Calculated properties

| Formula | Space group | System | Method | Remark | Result | experiment |
|---|---|---|---|---|---|---|
| TiTaRuCo5 | Pmm2 | neutral Co vacancy (site 5 of 5), 32-atom cell | GGA-PBEsol | - | density of states within about 0.4 eV of the Fermi level 1.257 states/eV per atom; spin polarisation near the Fermi level -6.72 %; net spin moment of the cell 2.808 μB; largest spin moment on one atom 0.512 μB | - |
| FeCo5Al6 | Cmmm | - | SevenNet-0 (machine-learned potential) | - | lowest optical phonon at the zone centre (negative if imaginary) 124.9 cm⁻¹ | - |
| PtSSe | P-3m1, No. 164 | In_Pt, 1 out of 8 | r2SCAN+D3(BJ) | - | substitution energy 0.02 eV | - |
| ZrTi2V2N5 | I4/mmm | (110) surface, 8.5 Å film | HSE06 | - | density of states within about 0.2 eV of the Fermi level 0.380 states/eV per atom | - |
| Ge3NiPd2Si | Cm, No. 8 | - | HSE12s | doubtful: it includes the strain energy of another functional's geometry | energy of mixing from Pd2NiGe4 and Pd2NiSi4 in the R-3m structure 7.536 meV/atom | - |
| Ag-Pd-Al compound Ag5Pd3Al | Imm2, No. 44 | - | GGA-PBEsol | - | formation energy -0.21 eV/atom | - |
| scheelite-type barium molybdate | - | Pb_Mo, 1 out of 4 | evGW@r2SCAN | doubtful | theoretical widest gap near the Fermi level 3.841 eV | undoped BaMoO4 (I41/a): band gap 4.43 eV (Urbach fit of absorption edge) |
| strontium calcium magnesium oxide (SrCaMg4O6) | C2/m, No. 12 | - | GGA-PBEsol | - | formation energy -2.75 eV/atom | - |
| Sc4Au2CuGa | R-3m | - | HSE06 | - | density of states within about 0.2 eV of the Fermi level 0.472 states/eV per atom | - |
| vanadium monoxide | - | (11-20) thin film, about 9 Å thick, with sulfur in place of the outermost oxygen | PBEsol+DMFT | - | theoretical band gap 0.00 eV | - |
| magnesium zirconium nitride (MgZr3N) | Pmmm, No. 47 | O_N, 1 out of 6 | GGA-PBEsol | - | substitution energy -1.47 eV | - |
| InGa3Al2N6 | C222 | - | GW (G0W0 from HSE06) | - | theoretical widest gap near the Fermi level 3.519 eV; theoretical gap between filled and empty levels 3.519 eV | - |
| Ir-Rh-Ti-Al compound Ir6Rh6TiAl3 | Fmm2, No. 42 | - | LDA | doubtful: it includes the strain energy of another functional's geometry | energy of mixing from Ir3Rh3Al2 and Ir3Rh3Ti2 in the Pmmm structure -11.23 meV/atom | - |
| AgCl6FrKSc | F-43m, No. 216 | - | PET-MAD-S 1.6 (machine-learned potential) | - | bulk modulus 32 GPa | - |
| zirconium titanium carbide (ZrTi2C3) | I4/mmm, No. 139 | (110) facet, film 8.9 angstroms in thickness | r2SCAN+SOC | - | density of states within about 0.2 eV of the Fermi level 0.163 states/eV per atom | - |
| Mn-Ni compound MnNi5 | Cmmm, No. 65 | (010) facet, film 15.7 angstroms in thickness | r²SCAN | doubtful | work function 4.63 eV | - |